Within DFT-PBEsol, a neutral Na vacancy in ilmenite NaSbO3 (R-3) (40-atom cell, from the pure elements) is found to have a formation enthalpy of 5.3 eV.
Within DFT-PBE, a 2D slab of Ge₆Te₅S is found to have an enthalpy of mixing from the two-dimensional end members GeTe and GeS of the same structure type of 10.82 meV atom⁻¹.
Within DFT (LDA), an In atom occupying a Pb lattice site (In_{Pb}) in SiPb (P6₃mc, #186) (site fraction 1/18) is found to have an energy of substitution of -0.1 eV.
The (100) face of Ni₂CuSn (Ama2, #40) (film 8.5 angstroms in thickness) was studied in DFT-PBE, where its E_vac − E_F equals 4.7 eV.
A neutral Sn vacancy in SnSiGe2 (P3m1) (36-atom cell) was studied in revPBE, where its electronic density of states near the Fermi level (within about 0.4 eV) equals 0.201 states/eV per atom.
ThS (Fm3̄m, #225) was studied in DFT-PBEsol, where its electronic density of states near the Fermi level (within about 0.2 eV) equals 0.639 states/eV per atom.
A (001) surface slab of LiBr (~14 Å thick) was studied in DFT-PBEsol, where its E_vac − E_VBM equals 6.6 eV.
Within DFT-PBE, Sr₂ZrPbO₆ (P4/mbm, #127) is found to have a volume per atom of 15 Å3/atom.
A N atom occupying an O lattice site (N_{O}) (site 1 of 3) in Si₂GeO₆ (C2, #5) (with 4.17% nitrogen) was studied in DFT-PBE, where its unit-cell parameter a equals 8.819 Å, its cell parameter along the b axis equals 5.015 Å, its unit-cell parameter c equals 5.580 Å, its average distance from the impurity site to the 2 nearest atoms equals 1.780 Å and its change in average atomic volume equals 0.579 %.
Within DFT-PBE, the (100) face of theta-Al₂Cu (film 6.1 angstroms in thickness) (remark: doubtful: the k-mesh, or the interpolation on it, may be too coarse) is found to have a minimum nearest-neighbour distance of 2.420 Å.
An Ag atom occupying a Ti lattice site (Ag_{Ti}) in ordered Hf₀.₅Ti₀.₅B₂ (P6/mmm, #191) (site fraction 1/4) was studied in DFT-r2SCAN, where its electronic density of states near the Fermi level (within about 0.4 eV) equals 0.153 states/eV per atom.
The (100) face of orthorhombic BiF₃ (film 9.8 angstroms in thickness) was studied in WC (remark: doubtful: it includes the strain energy of another functional's geometry), where its surface formation energy equals 0.8 J/m².
A Sb atom occupying a Ge lattice site (Sb_{Ge}) in ilmenite-type MnGeO₃ (site fraction 1/8) was studied in mBJ, where its total spin magnetic moment of the cell equals 1 μ_B and its maximum local spin moment equals 4.595 μ_B.
Within r2SCAN+D4, the (11-20) surface of BeZn2SSe2 (P3m1) (7.6 Å film) (remark: doubtful: it includes the strain energy of another functional's geometry) is found to have a surface formation energy of 0.4 J/m².
Within DFT-PBE, the (112̄0) face of CaAl₂PbSi (P3m1, #156) (film 4.3 angstroms in thickness) is found to have a theoretical direct band gap of 0.763 eV.
O substituting for C in hexagonal WC (P-6m2) (under +0.5% of biaxial strain in the (0001) plane, 1 in 18) was studied in rev-vdW-DF2, where its electronic density of states near the Fermi level (within about 0.4 eV) equals 0.113 states/eV per atom.
Within MACE-MPA-0 (machine-learned potential), ε-Ti2N (P42/mnm) is found to have a volume per atom of 12 Å3/atom. When Ti2N (P42/mnm) is measured, the volume is 12.37 Å³/atom (diffraction).
Within DFT-r2SCAN, an Al atom occupying a Si lattice site (Al_{Si}) (site 2 of 2) in ordered Ge₀.₅Si₂.₅N₄ (I4̄, #82) (with 20% aluminum) is found to have a total spin magnetic moment of the cell of 1 μ_B and a maximum local spin moment of 0.102 μ_B.
A neutral Si-on-Ge antisite (site 1 of 3) in TaSi5Ge6 (P-4m2) (24-atom cell, from the pure elements) was studied in DFT (LDA) (remark: doubtful: it includes the strain energy of another functional's geometry), where its formation enthalpy equals 0.0 eV.
A neutral O vacancy (site 1 of 4) in HfZrO4 (Pc) (24-atom cell) was studied in DFT-PBE, where its theoretical largest energy gap near the Fermi level equals 2.151 eV and its theoretical ε(lowest unoccupied) − ε(highest occupied) equals 1.229 eV.
The (112̄0) face of Ca₃S₂Se (P6̄m2, #187) (film 6.0 angstroms in thickness) was studied in DFT-r2SCAN, where its electron affinity χ equals 2.3 eV.
Hf₈Al₃Ge (P422, #89) was studied in PET-OMat-S (machine-learned potential), where its shear sound speed (polycrystalline) equals 2.363 km/s and its Debye temperature derived from elastic moduli equals 288.1 K.
The (110) face of ordered CsBr₀.₅I₀.₅ (P4/mmm, #123) (film 9.3 angstroms in thickness) was studied in DFT-PBEsol, where its theoretical direct band gap equals 3.642 eV.
An I atom occupying a Te lattice site (I_{Te}) (site 3 of 5) in Ge₂InSbTe₅ (P3m1, #156) (site fraction 1/20) was studied in DFT (LDA) (remark: doubtful: it includes the strain energy of another functional's geometry), where its energy of substitution equals -0.4 eV.